## ZrTiS4 (space group P-3m1), +2.4% biaxial strain in the (0001) plane
DFT-HSE06 results
remark: doubtful: the step to a band edge, which was taken from another method's bands, may not hold here
calculated lowest direct bandgap: 0.931 eV

## Li2PdAg (space group Fm-3m, cubic)
DFT-r2SCAN results
lowest optical phonon frequency at Γ (imaginary shown as negative): 110.1 cm^-1

## Li2VO3 (space group Cc, monoclinic), ferromagnetic order
r2SCANh results
calculated electronic band gap: 1.25 eV

## ordered In0.5Al0.5N (space group P3m1, trigonal), uniaxial [0001] strain of +2%, laterally clamped
DFT-PBE results
E_strained − E_unstrained: 4.975 meV/atom
axial stress under uniaxial loading (tensile positive): 6.145 GPa

## ordered Zr0.5Ti0.5Ge (space group Amm2, orthorhombic)
PW91 results
D(E) averaged from about 0.2 eV below to about 0.2 eV above EF: 0.408 states/eV per atom

## Ga2B4N5As (space group P3m1)
PBE+D3(BJ) results
volume per atom: 10.8 A^3/atom

## PdAg2Cu3Sn2 (space group Pm), -2.4% uniaxial strain along [100]
TPSS results
D(E) averaged from about 0.2 eV below to about 0.2 eV above EF: 0.322 states/eV per atom

## HfZrNi2Sn2 (space group R3m), -2% uniaxial strain along [0001]
GW (G0W0 from PBE) results
calculated lowest direct bandgap: 1.079 eV

## alpha-quartz SiO2 (space group P3221), +2% biaxial strain in the (0001) plane, other dimensions held
BKS (force field) results
E_strained − E_unstrained: 3.009 meV/atom
average of the two in-plane principal stresses (tension taken as positive): 1.812 GPa

## ordered InTe0.25Se0.5S0.25 (space group P3m1, trigonal)
PBE+D3(BJ) results
volume per atom: 29.9 A^3/atom

## ordered Cs0.5Na0.5F (space group R-3m, rhombohedral)
SevenNet-0 (machine-learned potential) results
lowest optical phonon frequency at Γ (imaginary shown as negative): 62.64 cm^-1

## ordered SnS1.25Se0.75 (space group Pm, monoclinic), Pm configuration, 54% heteroatomic pairs
PBE+D3(BJ) results
volume per atom: 23.7 A^3/atom

## hcp Cd (space group P6_3/mmc, hexagonal)
DFT-PBEsol results
D(E) averaged from about 0.2 eV below to about 0.2 eV above EF: 0.219 states/eV per atom
⟨vF⟩: 13.81 10⁵ m/s
direction-averaged ωp: 8.023 eV
bare in-plane plasma frequency ωp,ab: 7.688 eV
unscreened plasma frequency along c: 8.653 eV
product of resistivity and electron mean free path, averaged over directions: 11.94 10⁻¹⁶ Ω m²

## L12 ScIn3
AM05 results
Poisson's ratio (Voigt–Reuss–Hill average): 0.308
polycrystalline longitudinal sound velocity: 3.735 km s⁻¹
polycrystalline transverse sound velocity: 1.968 km s⁻¹
Debye temperature from elastic constants: 233.3 K

## Ca2ZnO2Cl2 (space group I4/mmm, tetragonal)
DFT-PBEsol results
formation enthalpy: -2.29 eV/atom

## Li4Co3OF8 (space group Cm), +2% biaxial strain in the (100) plane, other dimensions held
DFT-r2SCAN results
avg. NN distance rNN: 2.021 Å
d_min(F–first shell): 1.961 Å
longest center-to-vertex distance in the F coordination polyhedron: 2.244 Å

## Au2CuSn3 (space group P-3m1, trigonal), +1% uniaxial deformation along [1-100]
DFT-PBEsol results
⟨ε⊥⟩: -0.374 %

## ordered Cd0.2Hg0.8Te (space group I-4m2, tetragonal), biaxial ε∥ = -1.5%, (100) plane
DFT-PBE results
unit-cell edge length c: 32.55 Å
crystal density: 7.133 g/cm3
avg. NN distance rNN: 2.859 Å
d_min(Cd–first shell): 2.849 Å
longest center-to-vertex distance in the Cd coordination polyhedron: 2.862 Å
strain component in the direction normal to (100): 1.317 %

## Pt3Ni4 (space group Cm), spins ferromagnetic
DFT-r2SCAN results
net spin moment: 0.63 μB per atom

## ordered ZrS0.5Se1.5, two-dimensional crystal
DFT-HSE06 results
ionization energy: 6.10 eV

## In2PtBi2 (space group C2/c)
DFT-PBE results
unit cell dimension a: 12.06 Å
cell length b: 6.565 Å
unit-cell edge length c: 6.673 Å
crystal density: 10.60 g/cm3
avg. NN distance rNN: 2.865 Å
angle β between the conventional lattice vectors a and c: 90.85 deg

## ordered Ge0.5Si0.5O2 (space group Fmmm, orthorhombic)
DFT-r2SCAN results
unit cell dimension a: 5.388 Å
cell length b: 12.82 Å
unit-cell edge length c: 13.41 Å
crystal density: 2.363 g/cm3
avg. NN distance rNN: 1.642 Å

## ZrWSi4 (space group F222)
DFT (LDA) results
D(E) averaged from about 0.2 eV below to about 0.2 eV above EF: 0.308 states/eV per atom

## BaPbZr2O6 (space group Pmm2, orthorhombic), biaxial ε∥ = +3%, (100) plane
DFT-PBE results
remark: doubtful
electron band mass: 0.74 m_0

## CoPdSn4 (space group P4/mmm, tetragonal)
RPBE results
volume per atom: 22.4 A^3/atom

## Li3Ga2FeS6, two-dimensional crystal
r2SCAN+rVV10 results
remark: not the ground state
electron affinity χ: 5.85 eV

## monoclinic KO3Cl (space group P21/m), +1.5% shear strain between [100] and [010]
r2SCAN0 results
calculated electronic band gap: 8.23 eV
experiment: unstrained KO3Cl (P21/m): band gap 8.0 eV (reflection and photoemission yield spectra)

## ordered Zr0.5Hf0.5O2 (space group I-4m2, tetragonal), +3% biaxial strain in (001), no Poisson relaxation
HSE06@PBE results
calculated electronic band gap: 5.77 eV

## Ba2BiTaO6 (space group C2/m)
DFT-PBEsol results
minimum Bi–neighbor distance d_min: 2.337 Å

## Gd2O3 (space group P-3m1, trigonal), lattice fixed to that of La2O3
DFT-PBE results
C11: 125.8 GPa
C12: 52.55 GPa
C13: 34.64 GPa
C33: 102.2 GPa
C44: 28.89 GPa
largest local magnetic moment (spin contribution): 6.778 μB

## TiGeO4 (space group Cmmm, orthorhombic)
DFT-r2SCAN results
calculated electronic band gap: 1.72 eV

## PbCd3S4 (space group R3m)
DFT-r2SCAN results
electron band mass: 0.31 m_0